Simulation summary

formula	space group	case	theory	result	measured
Ti2Si3C5	P3m1	-1% uniaxial strain along [0001]	GGA-PBEsol	E$_{strained}$ − E$_{unstrained}$ 1.076 meV/atom; σ (uniaxial, tension positive) -2.954 GPa	-
monoclinic In$_3$Al$_3$PAs$_5$	Cm	uniaxial strain ∥ [001]: -4.5%	GGA-PBEsol	calculated minimum direct energy gap 0.557 eV	-
Bi1 Ge1 Sb1 Te4	I-4m2, No. 119	-	GGA-PBEsol	atomic volume 31.7 Å3/atom	-
monoclinic SiSI$_2$	C2/m	+3% strain along [010], no Poisson relaxation	rVV10	density of states N(E) averaged over approximately E$_F$ ± 0.2 eV 0.498 states/eV per atom; E$_{strained}$ − E$_{unstrained}$ 5.647 meV/atom; σ (uniaxial, tension positive) 1.681 GPa	-
NiIBr	R3m	-	DFT-LDA	largest local spin magnetic moment μ$_{spin}$ 1.244 μ_B	-
InSb	Immm	-	r²SCAN	crystal density 7.144 g/cm³; ⟨d$_{NN}$⟩ 3.043 angstrom; unit cell dimension a 3.236 angstrom; length of lattice vector b 5.585 angstrom; cell parameter along the c axis 6.086 angstrom; minimum distance from In to any other atom 3.043 angstrom	a = 3.18 Å (synchrotron X-ray diffraction, on the paper's own axes); InSb (F-43m): density = 5.78 g/cm³ (300 K)
AgLiH2O2	Pm	-	GGA-PBEsol	crystal density 4.052 g/cm³; ⟨d$_{NN}$⟩ 1.361 angstrom; unit cell dimension a 3.537 angstrom; length of lattice vector b 3.263 angstrom; cell parameter along the c axis 5.316 angstrom; β angle of the conventional unit cell 96.14 °	-
orthorhombic MgCoGeO$_4$	Imma	ε$_{biax}$ = +1% in the (010) plane, all other strains zero	DFT-LDA	calculated bandgap 0.17 eV	-